With HSE06 hybrid DFT, we obtain for ZrTi2RuN4 (R3m) a theoretical band gap of 0.00 eV. Calculations on the hafnium telluride HfTe2 (P6_3mc) (P = 6 GPa) with LDA+SOC yield a theoretical band gap of 0.00 eV. With TPSSh, we obtain for CuGaI4 (I-4) (on the lattice of CuAlI4) a theoretical band gap of 2.49 eV. Calculations on O1-NiO2 (P-3m1) (+1.6% uniaxial strain along [1-100]) with HSE06+D3 yield a theoretical band gap of 2.54 eV. With HSEsol, we obtain for Ba1 La4 O10 Sr1 Zn2 (I422) a theoretical band gap of 4.64 eV. Calculations on the manganese zinc telluride MnZn3Te4 (P-42m) (biaxial ε∥ = +0.8%, (110) plane) with PBEsol+DMFT yield a theoretical band gap of 1.43 eV. Calculations on MgCdHgTe3 (Cm) with HSE06 hybrid DFT yield a theoretical band gap of 1.49 eV. Measurements on unstrained MgO (Fm-3m) find a band gap of 8.0 eV (probably optical gap). Calculations on the magnesium oxide MgO (Fm-3m) (-1% uniaxial deformation along [001]) with HSE06 hybrid DFT yield a theoretical band gap of 6.64 eV. As measured, YbMn2Sb2 (P-3m1) has a band gap of 0.4 eV (single crystal, thermal activation of resistance). Calculations on YbMn2Sb2 (P-3m1) with rVV10 (remark: not the ground state; doubtful: it relaxed to a cell whose proportions differ from the given one's by over 8%; 4f levels left out) yield a theoretical band gap of 0.00 eV. Calculations on Al2 Ca2 Cd3 Ga2 Zn1 (C2) (applied [001]–[010] shear of +2.25%) with HSE06 hybrid DFT yield a theoretical band gap of 0.00 eV. Calculations on MgPd2Zn3 intermetallic (P6/mmm) with r2SCAN+SOC yield a theoretical band gap of 0.00 eV. Calculations on CdHgZn2S4 (P-42m) with evGW0@r2SCAN yield a theoretical band gap of 2.04 eV. Calculations on Ag2CdSiSe2S2 (Pc) with AM05 yield a theoretical band gap of 0.76 eV. Calculations on TaWV4 intermetallic (Cmmm) with HSE12s (remark: doubtful: it relaxed to a cell whose proportions differ from the given one's by over 8%) yield a theoretical band gap of 0.00 eV. With HSE06 hybrid DFT, we obtain for inverse spinel Mg2TiO4 (Imma) a theoretical band gap of 4.41 eV. Calculations on half-Heusler LuPtBi (F-43m) with GGA-PBEsol yield a theoretical band gap of 0.00 eV. Calculations on PbCdSe2 (R-3m) (+1% uniaxial strain along [0001]) with GW (G₀W₀@r2SCAN) yield a theoretical band gap of 0.97 eV. With GW (G₀W₀@PBE), we obtain for the cesium gold zinc telluride CsAuZnTe2 (Cmme) a theoretical band gap of 2.25 eV. With HSE06 hybrid DFT, we obtain for Ge3 Pb4 Sn3 (R3m) a theoretical band gap of 0.00 eV. Calculations on the lead palladium platinum oxide PbPdPt2O6 (Cmmm) with HSE06 hybrid DFT (remark: doubtful) yield a theoretical band gap of 0.53 eV. Measurements on Ag2 C1 O3 (monoclinic, P21/m) at ambient pressure find a band gap of 2.5 eV. Calculations on Ag2 C1 O3 (P2_1/m) (P = 8 GPa) with HSEsol yield a theoretical band gap of 1.89 eV. Calculations on NiRh2 intermetallic (I4/mmm) (with the lattice vectors of IrRh2) with GGA-PBEsol yield a theoretical band gap of 0.00 eV. Measurements on unstrained ZnS (phase not stated) find a band gap of 3.67 eV (direct). Calculations on 10H-ZnS (P6_3mc) (biaxial ε∥ = -2.4%, (0001) plane) with GGA-PBEsol yield a theoretical band gap of 2.11 eV. Calculations on Se1 Te3 Ti1 Zr1 (P3m1) (with the lattice vectors of TiMoSeTe3) with HSE06 hybrid DFT yield a theoretical band gap of 0.00 eV. With GLLB-SC, we obtain for elpasolite-type Cs2NaAlF6 (biaxial ε∥ = +2%, (001) plane) a theoretical band gap of 12.45 eV. With HSE06 hybrid DFT, we obtain for Ag1 Cu1 Ge1 Te4 Zn1 (I-4) (+1.5% biaxial (001) strain at constant perpendicular cell length) (remark: doubtful) a theoretical band gap of 0.36 eV. With HSE06 hybrid DFT, we obtain for Sr2Au intermetallic (Pnnm) (biaxial ε∥ = +1.2%, (010) plane) a theoretical band gap of 0.00 eV. Calculations on Li2MgZnN2 (R3m) with CAM-B3LYP yield a theoretical band gap of 5.78 eV. With mBJ, we obtain for BaSi4O9 (C2) a theoretical band gap of 6.78 eV. With DFT-LDA, we obtain for Ag2 Cd1 Ge1 Se4 (I-4) a theoretical band gap of 0.00 eV. Calculations on Hf3S2SeTe3 (R3) (-3% biaxial strain in the (0001) plane) with HSE06+D3(BJ) yield a theoretical band gap of 0.00 eV. With M06-SX, we obtain for the cesium aluminum oxide CsAlO2 (I4_1/amd) a theoretical band gap of 6.81 eV.